DFT results

PBE gives MgSn5O6 [Cm] (+1.6% uniaxial strain along [010]) an average volume per atom of 19.0 A^3/atom.

PET-OMat-S (machine-learned potential) gives AgCu5Sb2 [Amm2] an average volume per atom of 16.1 A^3/atom.

SevenNet-l3i5 (machine-learned potential) predicts that TlPO3 [P-421c] has an average volume per atom of 17.5 A^3/atom.

PET-OMat-S (machine-learned potential) gives FePtPdNi [Pmmm] (-2.4% (010) biaxial strain) an average volume per atom of 12.9 A^3/atom.

PET-OMat-S (machine-learned potential) predicts that Sn2Si2Ge3C [Cm] (-1.5% (100) biaxial strain) has an average volume per atom of 21.6 A^3/atom.

PBE predicts that ZrHfSi2 [Pmc2_1] has an average volume per atom of 17.4 A^3/atom.

Experimentally, Sr2CuO3 (Immm) has a volume of 14.54 Å³/atom (diffraction). PBE gives Sr2CuO3 [Immm] an average volume per atom of 15.2 A^3/atom.

PBEsol gives Hf6AlSiC4 [P-6m2] an average volume per atom of 14.6 A^3/atom.

Measurements on CdS (F-43m) find a volume of 24.81 Å³/atom (diffraction). PBE predicts that CdS [R3m] has an average volume per atom of 26.1 A^3/atom.

Measurements on unstrained Be2C (Fm-3m) find a volume of 6.77 Å³/atom (diffraction). PBEsol predicts that antifluorite Be2C (ε_[111] = -1.5%, uniaxial) has an average volume per atom of 6.6 A^3/atom.

PBEsol gives Hf2ZrSi3O12 [P1] an average volume per atom of 16.6 A^3/atom.

PET-OMat-S (machine-learned potential) gives Ba2ZrSnO6 [P4/mmm] an average volume per atom of 14.9 A^3/atom.